compound	space group	system	functional	volume [A^3/atom]	expt.
Hf3S6TaTe2	C2/m, No. 12	-	optB88-vdW	24.1	-
Mo2Te6Ti	R-3, No. 148	-	r2SCAN+rVV10	26.3	-
Ag2BeGeS4	I-42m, No. 121	-	PET-OMAD-S (machine-learned potential)	19.2	-
ZnPd3Cu4	Im-3m	-	DFT (PBEsol)	12.8	-
Hg2SSe4Zn3	R3m, No. 160	+3.6% biaxial strain in the (11-20) plane	DFT (PBEsol)	25.1	-
Cu2InPd2Sn	I4mm, No. 107	-0.8% biaxial strain in the (110) plane	r2SCAN meta-GGA	16.5	-
CuGaIrPd	F-43m, No. 216	+2% biaxial strain in the (001) plane	HSEsol+SOC	13.3	-
Pb6Se5Te	C2/m, No. 12	-	BLYP	33.1	-
N6Zn	P2_1/c, No. 14	-	r2SCAN+D3(BJ)-ATM	13.5	-
AsBeNa	P6_3/mmc, No. 194	-	r2SCAN meta-GGA	18.7	volume 18.85 Å³/atom (diffraction)
NbNiSn	F-43m, No. 216	at 4.5 GPa	MACE-MPA-0 (machine-learned potential)	17.5	-
germanium dioxide	Pna2_1, No. 33	-	HSE06 hybrid DFT	16.2	GeO2 (P42/mnm): volume 9.20 Å³/atom (diffraction)
3R-zinc indium sulfide	-	-	r2SCAN+D3(BJ)	22.7	volume 22.65 Å³/atom (diffraction)
pyrite-type palladium diarsenide	-	-	DFT-LDA	17.5	volume 17.81 Å³/atom (diffraction)
CdHgS2	P-4m2	at 8 GPa	r2SCAN-L	23.4	-
NiCu	Pm-3m	-	DFT-LDA	10.4	-
Sr4BaO5	I4/mmm	-	DFT (PBEsol)	17.7	-
Al2CNOY	R-3m, No. 166	-	r2SCAN meta-GGA	12.2	-
CNTiV	P4/nmm, No. 129	-	DFT (PBEsol)	9.0	-
Bi3Co5Mn3Ru	Imm2, No. 44	-	r2SCAN meta-GGA	14.7	-
Al3InP2Sb2	Cmm2, No. 35	-	r2SCAN meta-GGA	25.9	-
Ag2CsF3	Immm, No. 71	-	MS1	19.9	-
sulfur dioxide	Aea2, No. 41	-	rev-vdW-DF2	17.9	volume 18.45 Å³/atom (143 K, diffraction)
PbRh4Sn7	P-43m, No. 215	-	r2SCAN-L	22.1	-
O8TiZn6	Fm-3m, No. 225	+1.5% uniaxial strain along [111]	r2SCAN meta-GGA	10.4	-
Ag2Ti	P4/nmm, No. 129	-	HISS	17.4	-
LiNaRb2S2	P-4m2, No. 115	-	PET-OMat-S (machine-learned potential)	26.6	-
Br2Sr2Te	R-3m, No. 166	+1.5% uniaxial strain along [0001]	DFT-LDA	34.8	-
C2GaNiW4	P-6m2, No. 187	-	MACE-MPA-0 (machine-learned potential)	12.6	-
At6Cs2KRb3	Cm, No. 8	-	optB88-vdW	54.8	-
LaPtSiSn2	I4mm, No. 107	-	MS1	22.6	-
rock-salt indium nitride	-	-1% uniaxial strain along [111]	HSE06 hybrid DFT	12.4	unstrained InN (P63mc): volume 15.39 Å³/atom (diffraction)